{"formula": "Cs2MoF5", "sg": "#123", "xc": "r2SCAN+SOC", "remark": "not the ground state", "highest spin moment of any atom [Bohr magnetons]": 2.552, "maximum magnitude of the site-projected orbital moment [Bohr magnetons]": 0.058}
{"formula": "MgVO3", "sg": "#63", "case": "-1% uniaxial strain along [001]", "xc": "PBEsol+U", "highest spin moment of any atom [Bohr magnetons]": 1.038}
{"formula": "LiCo2GaO4", "sg": "I-42m", "xc": "BLYP", "remark": "not the ground state", "highest spin moment of any atom [Bohr magnetons]": 2.534}
{"formula": "Hf8Co2MgAg", "sg": "#139", "xc": "r²SCAN", "remark": "doubtful: two programs disagree under PBEsol", "highest spin moment of any atom [Bohr magnetons]": 1.399}
{"formula": "gadolinium fluorosulfide (GdSF)", "sg": "#129", "xc": "PBEsol+U", "highest spin moment of any atom [Bohr magnetons]": 6.863}
{"formula": "TmBi2O4Br", "sg": "P4/mmm", "case": "+1.5% biaxial strain in the (001) plane, other dimensions held", "xc": "PBEsol+U", "highest spin moment of any atom [Bohr magnetons]": 1.953, "mean in-plane stress σ_∥ (positive = tensile) [GPa]": 3.840}
{"formula": "wolframite nickel tungstate", "case": "+2% biaxial strain in the (001) plane", "xc": "TASK", "remark": "not the ground state", "highest spin moment of any atom [Bohr magnetons]": 1.727, "experimental value": "NiWO4 (P2/c): ordered moment = 2.25 μB (for Ni, by neutron diffraction, on a single crystal)"}
{"formula": "BaMnWO6", "sg": "P312", "case": "+2% uniaxial strain along [11-20], other dimensions held", "xc": "LAK", "highest spin moment of any atom [Bohr magnetons]": 2.910}
{"formula": "FeNiO3", "sg": "#148", "xc": "HSE", "highest spin moment of any atom [Bohr magnetons]": 3.647}
{"formula": "Cs2KMoBrF5", "sg": "#107", "case": "+1.5% biaxial strain in the (001) plane", "xc": "HSE", "highest spin moment of any atom [Bohr magnetons]": 1.976, "strain energy E_s [meV/atom]": 1.174, "mean in-plane stress σ_∥ (positive = tensile) [GPa]": 0.513}
{"formula": "manganese sulfide (MnS)", "sg": "#119", "xc": "PBEsol+SOC", "highest spin moment of any atom [Bohr magnetons]": 3.845, "maximum magnitude of the site-projected orbital moment [Bohr magnetons]": 0.006, "experimental value": "MnS (α, Fm-3m): ordered moment = 5 μB (for Mn, 4.2 K)"}
{"formula": "CaMgVI6", "sg": "P312", "case": "+2% biaxial strain in the (0001) plane, other dimensions held", "xc": "TM", "highest spin moment of any atom [Bohr magnetons]": 2.600}
{"formula": "MnBeZn2O4", "sg": "#121", "case": "-0.8% uniaxial strain along [110]", "xc": "CAM-B3LYP", "highest spin moment of any atom [Bohr magnetons]": 4.251, "strain energy E_s [meV/atom]": 0.359, "stress along the uniaxial loading direction (positive for tension) [GPa]": -1.348}
{"formula": "CaNi4O8", "sg": "#166", "case": "+1.5% biaxial strain in the (0001) plane", "xc": "mBEEF", "highest spin moment of any atom [Bohr magnetons]": 1.638}
{"formula": "CsErS2", "sg": "#166", "xc": "PBEsol+SOC", "highest spin moment of any atom [Bohr magnetons]": 2.607, "maximum magnitude of the site-projected orbital moment [Bohr magnetons]": 4.021}
{"formula": "NaNiO2", "sg": "P21/c", "case": "+3% shear strain between [100] and [010]", "xc": "r²SCAN", "highest spin moment of any atom [Bohr magnetons]": 0.865, "strain energy E_s [meV/atom]": 1.724, "τ [GPa]": 1.882, "experimental value": "unstrained NaNiO2 (monoclinic Jahn-Teller distorted layered structure, C2/m): ordered moment = 1 μB (powder, for Ni, neutron diffraction)"}
{"formula": "GeCu2O4", "sg": "C2/c", "case": "-1.2% uniaxial strain along [100]", "xc": "r²SCAN", "highest spin moment of any atom [Bohr magnetons]": 0.687, "strain energy E_s [meV/atom]": 1.283, "stress along the uniaxial loading direction (positive for tension) [GPa]": -3.142, "experimental value": "unstrained GeCu2O4 (I41/amd): ordered moment = 0.89 μB (for Cu, 2 K, neutron powder diffraction)"}
{"formula": "ZnFeP2O7", "sg": "P1", "xc": "PBEsol+SOC", "highest spin moment of any atom [Bohr magnetons]": 3.565, "maximum magnitude of the site-projected orbital moment [Bohr magnetons]": 0.115}
{"formula": "Mg2TiNbO6", "sg": "#146", "xc": "HISS", "highest spin moment of any atom [Bohr magnetons]": 0.765}
{"formula": "K2MoOF5", "sg": "#107", "xc": "LDA+U+SOC", "highest spin moment of any atom [Bohr magnetons]": 0.883, "maximum magnitude of the site-projected orbital moment [Bohr magnetons]": 0.067}
{"formula": "Mn2GeSe4", "sg": "#65", "xc": "HISS", "remark": "not the ground state", "highest spin moment of any atom [Bohr magnetons]": 4.598}
{"formula": "Ba2Er2O5", "sg": "C2/m", "case": "+1.5% biaxial strain in the (010) plane", "xc": "GGA-PBEsol", "highest spin moment of any atom [Bohr magnetons]": 2.861, "strain energy E_s [meV/atom]": 2.580, "mean in-plane stress σ_∥ (positive = tensile) [GPa]": 1.624}
{"formula": "NaMoGa2F6", "sg": "Fm-3m", "xc": "optB86b-vdW", "highest spin moment of any atom [Bohr magnetons]": 2.562}
{"formula": "InFeB2O6", "sg": "R-3", "xc": "mTASK", "remark": "not the ground state", "highest spin moment of any atom [Bohr magnetons]": 4.350}